Computed values

Within DFT-PBEsol, elpasolite Cs2KInF6 (shear strain of +4.5% between the [110] and [001] directions) (remark: doubtful) is found to have a harmonic average of the effective mass of holes over crystal directions of 2.354 m₀.
Sn3GeSi2N8 in Pm ((001)-plane biaxial strain: +1.5%) was studied in DFT-PBEsol, where its mean atomic volume equals 13.8 Å³/atom.
Cd6Se5Te in R3 was studied in PBE0@PBE, where its calculated minimum direct band gap equals 2.115 eV.
A two-dimensional crystal of ZrS2 (in the unit cell of ZrSe2) was studied in DFT (LDA), where its electron affinity (EA) equals 5.41 eV.
A two-dimensional crystal of MgCdCl4 was studied in DFT-PBE, where its electron affinity (EA) equals 3.79 eV.
ZrSnS3Se in P3m1 (in the unit cell of TiSnS3Se) was studied in optB86b-vdW (remark: doubtful: the gap is so narrow that the bands may be crossed or inverted), where its calculated E_gap equals 0.04 eV.
Si2GeSn in Pmm2 ((001)-plane biaxial strain: +3%) was studied in DFT-r2SCAN, where its calculated E_gap equals 0.21 eV.
Experiment gives unstrained WO3 (P21/c) an electron mass of 0.9 m_e (298 K, approximate value). Within DFT-r2SCAN, alpha-WO3 in P4/nmm ((001)-plane biaxial strain: -1%) (remark: doubtful) is found to have a m_e* of 0.28 m₀.
Within DFT-PBEsol, SrSn2Si2 in P-3m1 is found to have a mean atomic volume of 26.0 Å³/atom.
TaSbSe5 in I4mm was studied in DFT-PBEsol, where its enthalpy of formation equals 0.09 eV/atom.
As measured, GeO2 (P42/mnm) has a volume of 9.20 Å³/atom (diffraction). Within PET-OMAD-S (machine-learned potential), GeO2 in C2/c is found to have a mean atomic volume of 15.9 Å³/atom.
A two-dimensional crystal of CdBr2 was studied in DFT-r2SCAN, where its electron affinity (EA) equals 3.69 eV.
Within revTPSS, TlReS4 in I4_1/amd (at 1 GPa) is found to have a calculated E_gap of 0.63 eV.
A two-dimensional crystal of SnO (-1.6% in-plane biaxial strain) was studied in DFT-PBE, where its valence band maximum below the vacuum level equals 5.36 eV.
Measurements on WSSe (Janus 2H-type monolayer, P3m1) find a highest zone-centre phonon of 423 cm⁻¹ (monolayer, 10 K, Raman). WSSe in P-6m2 (-0.8% biaxial strain in the (0001) plane) was studied in PET-MAD-S 1.6+D3(BJ) (machine-learned potential) (remark: without LO-TO splitting), where its highest Γ-point phonon frequency equals 423 cm⁻¹.
Within EAM (force field), MgPb in Pmma ((001)-plane biaxial strain: +1.5%) (remark: doubtful: it relaxed to a cell whose proportions differ from the given one's by over 8%; without LO-TO splitting) is found to have a highest Γ-point phonon frequency of 185 cm⁻¹.
Within GFN1-xTB (tight binding), SnGe in F-43m is found to have a shear modulus (VRH average) of 22.94 GPa, a Young's modulus E in the Hill approximation of 61.58 GPa, an elastic stiffness c11 of 86.49 GPa, an elastic stiffness c12 of 54.32 GPa and an elastic stiffness c44 of 29.10 GPa.
B2 RhAl in Pm-3m was studied in revPBE, where its elastic stiffness c44 equals 105.8 GPa, its ν_H equals 0.297, its isotropic aggregate V_P equals 6.244 km/s, its v_t (polycrystal) equals 3.358 km/s and its elastic-constant Debye temperature T_D equals 466.4 K.
In the lab, BaO (phase not stated) at ambient pressure shows an electron mass of 0.59 m_e (600 K, Hall mobility). B1 BaO (at 1 GPa) was studied in PBE+SOC, where its m_e* equals 0.51 m₀.
TiHf2NbSe8 in Cmm2 was studied in DFT-r2SCAN, where its density equals 6.363 g cm⁻³, its average nearest-neighbor distance equals 2.538 angstrom, its a equals 8.911 angstrom, its unit-cell edge length b equals 8.983 angstrom, its cell length c equals 7.365 angstrom and its mean distance d_avg of the 3 nearest atoms from the Se site equals 2.607 angstrom.
Within HSE06@PBE, CdZnS2 in P3m1 is found to have a calculated E_gap of 2.17 eV.
SnGeS3Se in P1 was studied in DFT (LDA), where its mean atomic volume equals 24.4 Å³/atom.
Cd4SeTe3 in P1 (Cm order with 42% unlike pairs) was studied in DFT-PBEsol, where its mean atomic volume equals 32.7 Å³/atom.
As measured, BeAl2O4 (Pnma) has a band gap of 9.0 eV (single crystal, 300 K, estimate from VUV reflection and luminescence excitation spectra). Within HSE06@PBE, chrysoberyl (BeAl2O4) is found to have a calculated minimum direct band gap of 7.942 eV.
Within SevenNet-l3i5 (machine-learned potential), NaZnO4 in P2/m is found to have a mean atomic volume of 11.3 Å³/atom.
ZrAl3-type Pd3In (I4/mmm (form 1) before relaxation) was studied in DFT-PBE (remark: doubtful: it includes the strain energy of another functional's geometry), where its enthalpy of formation equals -0.42 eV/atom.
Co3IrSi8 in C2/m was studied in PET-OMat-S (machine-learned potential), where its enthalpy of formation equals -0.44 eV/atom.
IrPt2NiSi4 in Pm was studied in SevenNet-0 (machine-learned potential), where its lowest zone-center optical phonon frequency (negative if imaginary) equals 46.99 cm⁻¹.
Within DFT-PBEsol, PdPtNi6 in P4/mmm (shear strain of +2.25% between the [001] and [110] directions) is found to have an average nearest-neighbor distance of 2.521 angstrom, a shortest Ni–neighbor distance in the first coordination shell of 2.521 angstrom and a maximum distance from Ni to its first-shell neighbors of 2.564 angstrom.
Within AM05, AuGaOTe in R3m (at 2 GPa) (remark: doubtful) is found to have a mean Fermi velocity ⟨v_F⟩ of 8.431 10⁵ m/s.
Experiment gives VCl2 (hexagonal, P-3m1) a density of 3.09 g/cm³. Within PBE+D3(BJ), VCl2 in C2/m is found to have an a of 5.829 angstrom, a unit-cell edge length b of 3.583 angstrom, a cell length c of 5.794 angstrom, a density of 3.346 g cm⁻³, an average nearest-neighbor distance of 2.448 angstrom and a conventional-cell β of 92.09 deg.
Within GW (G0W0 from PBE), alpha-NaAlH4 ((001)-plane biaxial strain: -3%) is found to have a calculated minimum direct band gap of 7.053 eV.